Simulation summary

We ran GGA-PBE on β-CsCl (+1% axial strain in the [111] direction) and found that its strain energy is 0.146 meV per atom and its uniaxial stress (tension positive) is 0.112 GPa.
When Rb2Ca2AsSb (space group P4mm) (+1% biaxial strain in the (001) plane) is calculated with GGA-PBEsol, the computed lowest direct bandgap is 1.475 eV.
When ilmenite CdSnO₃ is calculated with PBE+D3, the computed lowest direct bandgap is 1.267 eV. In experiments on it, the band gap is 3.07 eV (ilmenite).
We ran MACE-MPA-0+D3(BJ) (machine-learned potential) on tetragonal magnesium tin zinc oxide (MgSnZn₂O₄) (space group P4̄2m) (12 GPa) and found that its mean atomic volume is 12.4 Å³/atom.
We ran optB88-vdW on monoclinic Y₂GeSnO₇ (space group Cm) (-2.25% biaxial strain in (010), no Poisson relaxation) and found that its CBM effective mass is 0.46 m₀.
When monoclinic TeSe₅ (space group C2) (4.5 GPa) is calculated with PET-OMAD-S+D3(BJ) (machine-learned potential), the mean atomic volume is 21.7 Å³/atom.
We ran GLLB-SC on Hf3Si3N8 (space group Imm2) and found that its CBM effective mass is 0.56 m₀.
We ran LDA on Ag (space group Fm-3m) and found that its polycrystalline Poisson's ratio ν (Hill average) is 0.369, its aggregate compressional wave velocity VP is 4.126 km s⁻¹, its polycrystalline shear wave velocity is 1.881 km s⁻¹ and its Debye temperature (elastic) is 249.0 K. When it is measured, the Poisson's ratio is 0.37 (polycrystal, 295 K), the longitudinal speed of sound is 3.6 km/s (approximate), the transverse speed of sound is 1610 m/s (298 K) and the Debye temperature is 215 K (representative value).